DFT results

Crystal  Space group  System  Method  Result  measured
V<sub>2</sub>Co<sub>2</sub>Cu<sub>3</sub>O<sub>10</sub>  P-3m1  -  DFT (r2SCAN)  cell volume per atom 17.2 Å3/atom  -
CuLuCaSe<sub>3</sub>  Cmcm  -  hybrid DFT (HSE06)  calculated band gap 1.93 eV  -
AgCO2  P21/c  -  r2SCAN+rVV10  cell volume per atom 11.6 Å3/atom  volume = 12.44 Å³/atom (300 K, diffraction)
calcium iron hydride  Fm-3m  -  DFT (PBE)  magnetic moment 0.00 μ_B/atom  -
HgCuCa<sub>4</sub>Ba<sub>2</sub>  P4/mmm  -  DFT (r2SCAN)  calculated band gap 0.00 eV  -
PdK<sub>2</sub>Se<sub>2</sub>  Immm  -  r2SCAN+rVV10  cell volume per atom 26.5 Å3/atom  -
CsFeO2  Fd-3m  transition: Néel  r2SCAN+U fit to orders, Monte Carlo  Néel temperature T<sub>N</sub> from a fit to the energies of magnetic orderings 946 K  -
RhMgF<sub>6</sub>  R-3  -  DFT (r2SCAN)  heat of formation -2.51 eV per atom  -
AlPtSc  P-6m2  -  DFT (r2SCAN)  mass density 8.37 g/cm³; energy above the lowest-energy combination of other phases 188 meV/atom; E<sub>coh</sub> 5.48 eV per atom; DOS at E<sub>F</sub> 0.60 per eV per atom  -
ScMn<sub>2</sub>RbS<sub>4</sub>  Cmme  -  a study of an altermagnet's splitting in HSE06 (with r2SCAN+rVV10's k-mesh correction)  HSE06 mean altermagnetic band splitting 0.218 eV  -
KNiBrCl2  P4/mmm  -  r2SCAN+U+rVV10  heat of formation -1.36 eV per atom  -
Al<sub>3</sub>Be<sub>2</sub>Cu<sub>3</sub>Ta<sub>4</sub>  Amm2  -  DFT (PBE)  cell volume per atom 13.9 Å3/atom  -